H3PO4 (P21/c): calculated and measured properties

Formation energy. Calculations give -1.622 eV/atom with LAK, -1.573 eV/atom with B3LYP, -1.545 eV/atom with vdW-DF-cx, -1.606 eV/atom with PET-MAD (a learned potential that was trained on r2SCAN), at its own relaxed structure and not DFT's, -1.638 eV/atom with SCAN, -1.529 eV/atom with PBE, -1.838 eV/atom with LDA, -1.469 eV/atom with vdW-DF2, -1.627 eV/atom with PBEsol, -1.534 eV/atom with PET-OMat (a learned potential that was trained on PBE), at its own relaxed structure and not DFT's, -1.61 eV/atom with r2SCAN, -1.46 eV/atom with BEEF-vdW, -1.6 eV/atom with HSE06 and -1.618 eV/atom with HSE06+D3. Measurements give -1279 kJ/mol, or -1.657 eV/atom (formation enthalpy, single crystal, 298.15 K, relative to white phosphorus).

Density. Calculations give 2.15 g/cm³ with r2SCAN+rVV10. In the lab it is 2 g/cm³ (monoclinic, single crystal, 298 K, X-ray lattice constants).

Volume. Calculations give 9.97 Å³/atom with r2SCAN0, 9.98 Å³/atom with r2SCAN, 10.51 Å³/atom with vdW-DF2, 10.2 Å³/atom with vdW-DF-cx, 11.35 Å³/atom with MACE-MPA-0 (a learned potential that was trained on PBE), at its own relaxed structure and not DFT's, 9.44 Å³/atom with r2SCAN+rVV10, 10.88 Å³/atom with HSE06, 9.85 Å³/atom with SCAN, 11.47 Å³/atom with PBE, 11.05 Å³/atom with PBE0, 9.82 Å³/atom with rVV10, 10.1 Å³/atom with PBE+D3, 10.98 Å³/atom with BEEF-vdW and 10.49 Å³/atom with PBEsol. Measurements give 9.51 Å³/atom (295 K, diffraction), 9.12 Å³/atom (295 K, diffraction), 9.77 Å³/atom (295 K, diffraction) and 9.80 Å³/atom (293 K, diffraction).

Cohesive energy. Calculations give 4.31 eV/atom with r2SCAN, 4.38 eV/atom with r2SCAN+rVV10, 4.32 eV/atom with diffusion Monte Carlo, on the r2SCAN+rVV10 structure and 4.09 eV/atom with RPA, on the r2SCAN+rVV10 structure. Measurements give 3243.3 kJ/mol, or 4.2018 eV per atom (enthalpy of atomisation at 298.15 K).